| compound | symmetry | system | experiment | functional | remark | result |
|---|---|---|---|---|---|---|
| iron platinum | R$\bar{3}$m | - | FePt (P4/mmm): ordered moment = 2.8 μB (for Fe) | SCAN+rVV10 | - | density of states within about 0.2 eV of the Fermi level 0.716 states/eV per atom; mean Fermi velocity 4.914 10⁵ m/s; spin polarisation near the Fermi level -54.84 %; largest spin moment on one atom 3.076 μB; energy relative to the P4/mmm structure 179.5 meV/atom |
| Ba$_{2}$SnBi$_{5}$ | I4mm | - | - | DFT-r2SCAN | - | density of states within about 0.2 eV of the Fermi level 0.430 states/eV per atom; shear modulus (Hill average) 14.27 GPa; Young's modulus (Hill average) 37.68 GPa; elastic constant C11 62.24 GPa; elastic constant C12 26.32 GPa; elastic constant C13 25.49 GPa |
| VRu | Imma | - | - | DFT-PBEsol | - | density of states within about 0.2 eV of the Fermi level 0.896 states/eV per atom; mean Fermi velocity 3.654 10⁵ m/s |
| InAl$_{3}$N$_{3}$As | Cm | fixed InAl$_{3}$N$_{3}$P cell | - | DFT-HSE06 | - | density of states within about 0.2 eV of the Fermi level 0.060 states/eV per atom |
| Ti$_{2}$S$_{3}$Te | P3m1 | - | - | r2SCAN+rVV10 | - | density of states within about 0.2 eV of the Fermi level 0.327 states/eV per atom |
| NbV$_{2}$Si | Ama2 | under biaxial strain of -0.5% in the (100) plane | - | DFT (LDA) | - | density of states within about 0.2 eV of the Fermi level 1.301 states/eV per atom |
| CaZnSi | P6$_{3}$/mmc | under biaxial strain of -2.25% in the (0001) plane | - | DFT (LDA) | - | density of states within about 0.2 eV of the Fermi level 0.317 states/eV per atom |
| CoNi4Cu3 | P2/m | +2% biaxial strain in the (001) plane | - | HLE17 | - | density of states within about 0.2 eV of the Fermi level 0.765 states/eV per atom; spin polarisation near the Fermi level -61.71 %; largest spin moment on one atom 1.856 μB |
| V$_{2}$O | P$\bar{3}$m1 | - | - | DFT-r2SCAN | - | density of states within about 0.2 eV of the Fermi level 0.650 states/eV per atom; mean Fermi velocity 2.601 10⁵ m/s |
| TaNb$_{4}$CrC$_{3}$ | Cm | - | - | DFT-HSE06 | - | density of states within about 0.2 eV of the Fermi level 0.340 states/eV per atom |
| PdAlCl$_{6}$ | P$\bar{1}$ | fixed PdGaCl$_{6}$ cell | - | DFT-PBEsol | doubtful: the average over energy may be far from the value at the Fermi level itself, and can even change the other way | density of states within about 0.2 eV of the Fermi level 0.648 states/eV per atom |
| Zr4SnC2Se | P-6m2 | -0.75% biaxial strain in the (0001) plane | - | DFT (LDA) | - | density of states within about 0.2 eV of the Fermi level 0.356 states/eV per atom |
| Y$_{2}$WMoGe$_{2}$C | Cm | uniaxial strain ∥ [001]: +1.5% | - | MGGAC | doubtful: the average over energy may be far from the value at the Fermi level itself, and can even change the other way | density of states within about 0.2 eV of the Fermi level 0.254 states/eV per atom |
| Pd$_{2}$AuAgSn$_{4}$ | P$\bar{3}$m1 | fixed Pd$_{2}$AuCuSn$_{4}$ cell | - | LAK | - | density of states within about 0.2 eV of the Fermi level 0.331 states/eV per atom |
| L12 Au$_{3}$Cu | - | - | - | rMS-RPBEl | doubtful | density of states within about 0.2 eV of the Fermi level 0.317 states/eV per atom |
| Nb$_{3}$W$_{3}$Mo$_{2}$ | Cmm2 | uniaxial ε_[100] = +3%, ε$_{⊥}$ = 0 | - | DFT-PBEsol | - | density of states within about 0.2 eV of the Fermi level 0.596 states/eV per atom; energy relative to the unstrained cell 18.41 meV/atom; uniaxial stress, positive in tension 11.77 GPa |
| Sc2MnAlO6 | R3 | - | - | mBEEF | - | density of states within about 0.2 eV of the Fermi level 0.408 states/eV per atom; spin polarisation near the Fermi level 100 %; largest spin moment on one atom 3.752 μB |
| Rb$_{2}$HgF$_{6}$ | Fm$\bar{3}$m | uniaxial strain ∥ [001]: -0.8% | - | MS1 | doubtful: the average over energy may be far from the value at the Fermi level itself, and can even change the other way | density of states within about 0.2 eV of the Fermi level 0.954 states/eV per atom |
| YV2Al4 | I4/mmm | on the lattice of YTi2Al4 | - | DFT (LDA) | - | density of states within about 0.2 eV of the Fermi level 0.667 states/eV per atom |
| La$_{3}$C$_{2}$ | R$\bar{3}$m | external pressure of 5 GPa | - | DFT-r2SCAN | - | density of states within about 0.2 eV of the Fermi level 0.461 states/eV per atom |
| double perovskite barium iron molybdate | Fm$\bar{3}$m | under biaxial strain of -0.8% in the (110) plane | unstrained Ba2FeMoO6 (Fm-3m): ordered moment = 4.1 μB (for Fe, 10 K, neutron powder diffraction) | SOGGA | - | density of states within about 0.2 eV of the Fermi level 0.189 states/eV per atom; spin polarisation near the Fermi level -100 %; largest spin moment on one atom 3.704 μB |
| CdSnBi2 | Fm-3m | at 1.5 GPa | - | LDA (VWN) | - | density of states within about 0.2 eV of the Fermi level 0.581 states/eV per atom; mean Fermi velocity 8.550 10⁵ m/s |
| Ta$_{7}$Si | I4/mmm | - | - | DFT-r2SCAN | - | density of states within about 0.2 eV of the Fermi level 0.959 states/eV per atom |
| V3Cr3Ge2 | R32 | -0.8% biaxial strain in the (0001) plane | - | DFT-r2SCAN | - | density of states within about 0.2 eV of the Fermi level 0.463 states/eV per atom; energy relative to the unstrained cell 2.187 meV/atom; mean in-plane stress, positive in tension -3.458 GPa |
| Cd$_{2}$PbSiAs$_{4}$ | I$\bar{4}$2m | - | - | DFT-PBEsol | - | density of states within about 0.2 eV of the Fermi level 0.203 states/eV per atom |
| CoNi | R$\bar{3}$m | - | CoNi (Fm-3m): ordered moment = 1.8 μB (for Co, neutron diffraction) | optB86b-vdW | - | density of states within about 0.2 eV of the Fermi level 1.118 states/eV per atom; mean Fermi velocity 3.326 10⁵ m/s; spin polarisation near the Fermi level -72.02 %; largest spin moment on one atom 1.599 μB; energy relative to the P4/nmm structure 9.84 meV/atom |
| Mn2Hg2SeTe3 | Cm | - | - | DFT-PBEsol | doubtful: it relaxed to a cell whose proportions differ from the given one's by over 8% | density of states within about 0.2 eV of the Fermi level 0.189 states/eV per atom; spin polarisation near the Fermi level -25.72 %; largest spin moment on one atom 4.207 μB |
| Hf$_{5}$Co$_{4}$Ge | P4/mmm | - | - | HISS | - | density of states within about 0.2 eV of the Fermi level 0.254 states/eV per atom; spin polarisation near the Fermi level 24.00 %; largest spin moment on one atom 1.749 μB |
| TaNbN2 | Cm | at 12 GPa | - | DFT-PBEsol | - | density of states within about 0.2 eV of the Fermi level 0.254 states/eV per atom |
| HfZrPt$_{2}$Pd$_{4}$ | P4/mmm | - | - | WC | - | density of states within about 0.2 eV of the Fermi level 0.275 states/eV per atom |
| Co$_{3}$Ni$_{4}$ | R3 | [1$\bar{1}$00], [0001] shear strain component = +1.5% | - | WC | - | density of states within about 0.2 eV of the Fermi level 1.117 states/eV per atom; spin polarisation near the Fermi level -71.76 %; largest spin moment on one atom 1.643 μB |
| MoCoPt$_{2}$ | P4/mmm | - | - | DFT-r2SCAN | - | density of states within about 0.2 eV of the Fermi level 0.909 states/eV per atom; mean Fermi velocity 3.155 10⁵ m/s; spin polarisation near the Fermi level 26.94 %; largest spin moment on one atom 1.808 μB |